Simulation summary

rVV10 run on triclinic C₄H₁₂Sb₁₀S₈ (space group P-1), at p = 2 GPa finished: calculated band gap = 0.68 eV
r2SCANh run on InGaP2 (space group P3m1), +3% biaxial strain in the (0001) plane finished: calculated band gap = 1.05 eV [experiment: unstrained InGaP2 (alloy, F-43m): band gap = 1.9 eV (295 K)]
LDA run on SeO2 (space group Pmc21), +2% biaxial strain in the (010) plane, other dimensions held finished: calculated band gap = 3.45 eV
HSE12s run on tetragonal Cs₂AgBiCl₆ (space group I4/mmm) finished: calculated band gap = 2.82 eV [experiment: Cs2AgBiCl6 (elpasolite (double perovskite), Fm-3m): band gap = 2.77 eV (powder, indirect)]
HSE06 run on monoclinic Ag₂HgSnS₂Te₂ (space group C2) finished: calculated band gap = 0.59 eV
revPBE0 run on stannite Cu₂ZnGeS₄, +4.5% shear, axes [001] and [100] finished: calculated band gap = 2.36 eV [experiment: unstrained Cu2ZnGeS4 (stannite, I-42m): band gap = 2.25 eV (300 K, direct)]
PBEsol run on rhombohedral In₄AlP₂As₃ (space group R3m) (remark: doubtful: the gap is so narrow that the bands may be crossed or inverted) finished: calculated band gap = 0.12 eV
r²SCAN run on orthorhombic Cu₅Al₇ (space group Amm2) finished: calculated band gap = 0.00 eV
LDA run on tetragonal GeSe₂ (space group I-42d), (110)-plane biaxial strain: -0.5% (remark: doubtful: it relaxed to a cell whose proportions differ from the given one's by over 8%) finished: calculated band gap = 1.15 eV [experiment: unstrained GeSe2 (P21/c): band gap = 2.74 eV (at an unstated temperature)]
LDA run on Fe2Mn3Pt (space group P-3m1), -3.6% biaxial strain in the (0001) plane, other dimensions held finished: calculated band gap = 0.00 eV
HSE06 run on orthorhombic Nb₄Co₃Ni (space group Amm2) finished: calculated band gap = 0.00 eV
LDA run on monoclinic CHN₅Te₃ (space group Cc) finished: calculated band gap = 0.00 eV
r²SCAN run on tetragonal IrPt₅Cu₄ (space group P4/mmm) finished: calculated band gap = 0.00 eV
r²SCAN run on rhombohedral Cd₄SnS₂Se₃ (space group R-3m) finished: calculated band gap = 0.00 eV
HSEsol run on monoclinic Ni₆Ga₂In (space group C2/m), lattice parameters set to Ni₆Ga₂Al values finished: calculated band gap = 0.00 eV
LDA run on Nb (space group Pm-3n) finished: calculated band gap = 0.00 eV [experiment: Nb (Im-3m): band gap = 0 eV (a metal, no gap)]
GW (G₀W₀@PBE) run on tetragonal GeSiO₄ (space group P-42₁m) finished: calculated band gap = 5.49 eV
r2SCAN0 run on CuAu-ordered CuInS₂ (space group P-4m2), under uniaxial strain of +1% in the [110] direction, other dimensions fixed finished: calculated band gap = 2.08 eV [experiment: unstrained CuInS2 (tetragonal, I-42d): band gap = 1.5 eV (direct)]
evGW0@r2SCAN run on triclinic Li₂Ba₇Sn₂P₁₂O₄₀ (space group P-1) finished: calculated band gap = 6.88 eV
HSE06 run on rhombohedral LaYO₃ (space group R-3), (11-20)-plane biaxial strain: +0.75% finished: calculated band gap = 5.52 eV
HSE06 run on GaTaO4 (space group Imm2) finished: calculated band gap = 4.03 eV [experiment: GaTaO4 (P2/c): band gap = 4.61 eV (powder, diffuse reflectance)]
HSE06 run on hexagonal SrPtAu₄ (space group P-6m2), lattice parameters set to SrPtCu₄ values finished: calculated band gap = 0.00 eV
r²SCAN run on monoclinic Bi₂AlS₄I (space group C2/m), (001)-plane biaxial strain: +2% finished: calculated band gap = 1.82 eV
DD-r2SCANH run on tetragonal RbMgAs (space group P4/nmm) finished: calculated band gap = 2.22 eV
HSE06 run on monoclinic In₃Al₂GaN₅Sb (space group Cm) finished: calculated band gap = 0.00 eV
OFR2 run on monoclinic W₄BC (space group P2/c), (100)-plane biaxial strain: -0.75% finished: calculated band gap = 0.00 eV
M06-2X run on triclinic C₁₄H₁₄Cl₂N₂OHg (space group P-1) finished: calculated band gap = 5.30 eV
HISS run on orthorhombic Hf₃WCo₂Ge₃ (space group Amm2), lattice parameters set to Ti₃WCo₂Ge₃ values finished: calculated band gap = 0.00 eV
HSE03 run on RhAgCu2 (space group Pmm2) finished: calculated band gap = 0.00 eV
HSE06 run on rhombohedral NaBrF₂ (space group R-3m), (0001)-plane biaxial strain: -2.4% finished: calculated band gap = 3.05 eV
HSE12s run on monoclinic Al₅Te₆ (space group C2/m), lattice parameters set to In₅Te₆ values finished: calculated band gap = 0.00 eV
WC run on hexagonal MnOs₆Ga (space group P-6m2), lattice parameters set to MnNi₆Ga values finished: calculated band gap = 0.00 eV